Computed values

* rhombohedral SnZnTeSe in R3m, isolated sheet, 2-layer: rev-vdW-DF2 nearest-neighbor distance averaged over all atoms 2.701 Å, height difference Δz between the highest and lowest atoms 28.05 Å, average interlayer spacing 15.25 Å
* α-SnSe, isolated sheet, 3-layer: r²SCAN ionization energy 4.54 eV [experimental value: SnSe (orthorhombic (GeS-type, Pnma)): ionisation energy = 4.92 eV ((100) face, XPS secondary cut-off)]
* rock-salt PbSe (001) surface in Fm-3m, slab thickness = 12.4 Å: SCAN ionization energy 4.62 eV
* FeSbO$_{4}$, (110)-oriented film, film thickness ~7 Å, plane indexed on the ordered lattice: GGA-PBE (remark: doubtful: the gap is so narrow that the bands may be crossed or inverted) calculated band gap 0.13 eV
* rhombohedral ordered Sn$_{0.5}$Ge$_{0.125}$Si$_{0.375}$ in R3m, In dopant on a Sn site (site 1 of 4), 6.25% In doping, +1% biaxial strain in the (0001) plane: GGA-PBE D(E) averaged from about 0.4 eV below to about 0.4 eV above E$_{F}$ 0.201 states/eV per atom
* rhombohedral ordered Cd$_{0.5}$Mg$_{0.5}$O in R-3m: GGA-PBE heat of formation -1.79 eV atom⁻¹
* rhombohedral ordered InTe$_{0.5}$Se$_{0.5}$ in R3m: LDA (remark: doubtful) single-crystal elastic constant C44 10.92 GPa, Poisson's ratio (Hill) 0.267
* trigonal ordered Ga$_{0.75}$Al$_{0.25}$As$_{0.75}$Sb$_{0.25}$ in P3m1: PET-OMAD-S (machine-learned potential) average volume per atom 24.2 A^3/atom
* BiSb in R3m, (11-20) surface, 6.7 Å film: LAK (remark: doubtful: it includes the strain energy of another functional's geometry) surface energy 0.38 J/m²
* α-ScHO$_{2}$ in Pnma, neutral H vacancy, vs. pure elements, 32 atoms/cell: GGA-PBE formation energy E$_{f}$ 3.01 eV
* rhombohedral BiRuO$_{3}$ in R3c: SevenNet-0 (machine-learned potential) (remark: doubtful: it relaxed to a cell whose proportions differ from the given one's by over 8%) average volume per atom 13.1 A^3/atom
* GaAl4AsSb4 in P1, (010) surface, 6.5 Å film: GGA-PBE CBM depth below vacuum 4.80 eV
* trigonal YAlN$_{2}$ in P3m1: PBE0@PBE calculated band gap 3.70 eV
* perovskite BaZrS3 in Pnma, (100) surface, 3.5 Å film: GGA-PBEsol CBM depth below vacuum 4.14 eV
* TiVO4 in I-4m2: GGA-PBE magnetic moment 0.17 μB/atom
* Sc2InN3 in P-3m1, Hg substituting for In, under +3% of biaxial strain in the (0001) plane ({111} on the underlying cubic axes), 1 in 4: LDA lattice constant a 3.287 Å, c lattice constant 7.576 Å, average distance from the impurity site to the 6 nearest atoms 2.398 Å, relative variation of the volume per atom 0.114 %
* trigonal ordered Ga$_{0.5}$Al$_{0.5}$P$_{0.5}$Sb$_{0.5}$ (11-20) surface in P3m1, slab thickness = 8.2 Å: HSE ionization energy 5.44 eV
* orthorhombic ordered Hf$_{0.5}$ZrTi$_{0.5}$N in Amm2: GGA-PBEsol calculated band gap 0.00 eV
* ZnCdTe2 in P-4m2, Bi substituting for Cd, 12.5% Bi: r²SCAN (remark: doubtful: the moment doesn't fit the electron count, so bands are partly filled on this k-mesh) M$_{tot}$ per cell 0.750 μB, maximum local spin moment 0.191 μB
* orthorhombic PdNiInSb (100) surface in Pmn2$_{1}$, slab thickness = 3.6 Å: r2SCAN+rVV10 (remark: doubtful: it includes the strain energy of another functional's geometry) surface energy 1.05 J/m²
* rock-salt AgCl (110) surface in Fm-3m, slab thickness = 9.6 Å: GGA-PBEsol ionization energy 5.47 eV [experimental value: AgCl (Fm-3m): ionisation energy = 6 eV (photoemission threshold)]
* body-centered cubic W, neutral single vacancy, vs. pure elements, 32 atoms/cell: PET-OMat-S (machine-learned potential) formation energy E$_{f}$ 3.28 eV [experimental value: W (bcc, Im-3m): vacancy formation energy = 3.95 eV]
* α-NaAlO2 in R-3m, neutral Na vacancy, under +1.2% of biaxial strain in the (0001) plane (on the ordered crystal's own axes), 28-atom cell: GGA-PBE average outward breathing displacement of the defect's nearest neighbours 0.043 Å, displacement d$_{max}$ of the most displaced host atom 0.094 Å
* trigonal LuSc$_{2}$N$_{3}$ in P-3m1: GGA-PBEsol D(E) averaged from about 0.2 eV below to about 0.2 eV above E$_{F}$ 0.026 states/eV per atom